compound	space group	theory	remark	calculated band gap [eV]	observed
ScAsO4	No. 65	hybrid DFT (HSE06)	-	2.71	-
LiSiC2	No. 141	hybrid DFT (HSE06)	-	1.18	-
NbAsO4	Pna21	DD-r2SCANH with spin-orbit coupling	-	4.75	-
AgCd2GaSe2S2	No. 8	hybrid DFT (HSE06)	-	0.98	-
NaNdF4	No. 143	hybrid DFT (HSE06)	4f levels left out	9.65	-
V5P9	No. 8	hybrid DFT (HSE06)	-	0.00	-
CaGa4O7	No. 15	r2SCANh	-	4.26	-
Cs3AgZnGaSb3	No. 31	HSE06+D3	-	0.00	-
ilmenite KSbO3	-	hybrid DFT (HSE06)	-	4.64	-
Li2CuBi	No. 216	hybrid DFT (HSE06)	without spin-orbit coupling	0.17	-
CuIn5Se8	No. 111	r2SCAN+rVV10	-	0.48	CuIn5Se8 (P-42m): band gap = 1.32 eV (film)
CsMgAlF6	Imma	DD-r2SCANH with spin-orbit coupling	-	13.16	-
TaRe2B	No. 63	DFT (r2SCAN)	-	0.00	-
InS	No. 166	HSE06+D3	-	1.62	InS (orthorhombic, Pnnm): band gap = 1.9 eV
Lu2Sn2O7	Fd-3m	hybrid DFT (HSE06)	-	4.42	-
ordered Hf0.5Ti0.5O2	No. 15	hybrid DFT (HSE06)	-	4.82	Hf0.5Ti0.5O2 (orthorhombic, Pbcn): optical gap = 3.42 eV (film, annealed, indirect allowed transition, XPS Hf:Ti 0.38:0.62, optical absorption)
Y8O7	No. 225	DFT (r2SCAN)	-	0.00	-
Ta2WB4	No. 44	DFT (PBEsol)	-	0.00	-
NaAgAl2O4	No. 4	hybrid DFT (HSE06)	-	3.24	-
ordered K0.5Na0.5P3	No. 1	hybrid DFT (HSE06)	-	2.44	-
BaCeAs2	No. 166	hybrid DFT (HSE06)	-	0.94	-
PbCu2SiS4	No. 152	hybrid DFT (HSE06)	-	2.34	PbCu2SiS4 (α, trigonal): band gap = 1.69 eV
MnTi2O6	No. 58	hybrid DFT (HSE06)	-	2.63	-
Hf2TiC3	No. 164	DFT (r2SCAN)	-	0.00	-
Zr5In3B	P63/mcm	DFT (PBEsol)	-	0.00	-
Nb17V6Tc8O16	No. 139	DFT (r2SCAN)	-	0.00	-
Li2GeS3	No. 169	hybrid DFT (HSE06)	-	3.13	-
KBaBiWO6	Cm	DFT (r2SCAN)	-	2.45	-
NaCdSb	No. 215	DFT (r2SCAN)	-	0.00	-
PbLaSn2SiP3S12	P1	hybrid DFT (HSE06)	-	2.69	-
Nb2VMoSe6	P6322	hybrid DFT (HSE06)	-	0.95	-
Ca3Co4Ge4	No. 217	DFT (r2SCAN)	-	0.00	-